First-principles data

- AlB5N6 (space group No. 8), -2.4% biaxial strain parallel to (100): GFN1-xTB (tight binding) volume 6.5 Å³/atom
- Ge3MoSi3W2 (space group No. 107), -2% biaxial strain parallel to (001): revTPSS volume 13.6 Å³/atom
- AlAs2In2N (space group No. 44): PET-MAD-S 1.6 (machine-learned potential) volume 21.3 Å³/atom
- Cu2O4SnZn (space group No. 99), under 2 GPa pressure: r2SCAN+D3(BJ) volume 12.9 Å³/atom
- Ge2N4Si (space group No. 122): DFT-LDA volume 10.4 Å³/atom
- GdKO2 (space group No. 166): PET-OMat-S (machine-learned potential) volume 17.0 Å³/atom
- Ga4PAs2Sb (space group Amm2), -1% uniaxial strain along [010]: GGA-PBE volume 24.4 Å³/atom
- L1₂-ordered AgPt3: PET-OMat-S (machine-learned potential) volume 16.0 Å³/atom [expt.: volume 14.83 Å³/atom (diffraction)]
- MnNi3 (space group No. 123), uniaxial strain ∥ [001]: +0.8%: PET-OMat-S (machine-learned potential) volume 10.8 Å³/atom [expt.: unstrained MnNi3 (Pm-3m): volume 11.60 Å³/atom (diffraction)]
- AlAsBiGa (space group No. 25), uniaxial strain ∥ [001]: +2%: PET-OMAD-S (machine-learned potential) volume 27.2 Å³/atom
- cotunnite-type CaH2, -1.6% biaxial strain parallel to (010): PBE+D3(BJ) volume 11.1 Å³/atom [expt.: unstrained CaH2 (Pnma): volume 12.23 Å³/atom (293 K, diffraction)]
- CSi15 (space group No. 38): GGA-PBEsol volume 18.6 Å³/atom
- SeZn: GGA-PBE volume 23.5 Å³/atom [expt.: volume 22.76 Å³/atom (diffraction)]
- Ba2O6TiZr (space group No. 25): SevenNet-0+D3(BJ) (machine-learned potential) volume 14.2 Å³/atom
- ordered Zr0.25Ti0.75O2 (space group No. 156): SevenNet-l3i5 (machine-learned potential) volume 26.4 Å³/atom
- MoNb (space group No. 221): GGA-PBE volume 16.8 Å³/atom
- ScTaO4 (space group Cmmm), -2% biaxial strain in the (100) plane: MACE-MPA-0 (machine-learned potential) volume 11.8 Å³/atom
- Ge5Si (space group Imm2), +0.5% biaxial strain in the (001) plane: Tersoff (force field) volume 22.3 Å³/atom
- B20 CoSi: PET-OMat-S (machine-learned potential) volume 10.9 Å³/atom
- ordered Ge0.5Si2.5N4 (space group No. 6), +1.2% biaxial strain parallel to (010): GFN1-xTB (tight binding) volume 11.8 Å³/atom
- LuO8Ta2Y (space group No. 3), uniaxial strain ∥ [100]: -3%: MACE-MPA-0 (machine-learned potential) volume 12.8 Å³/atom
- Al5Cu2IrRu (space group No. 25): GGA-PBEsol volume 16.1 Å³/atom
- ZrO2 (space group P42/nmc), at 7.5 GPa: PW91 volume 11.1 Å³/atom [expt.: ZrO2 (P42/nmc) at ambient pressure: volume 11.16 Å³/atom (diffraction)]
- EuO2Sr (space group No. 123): PET-OMat-S (machine-learned potential) volume 17.1 Å³/atom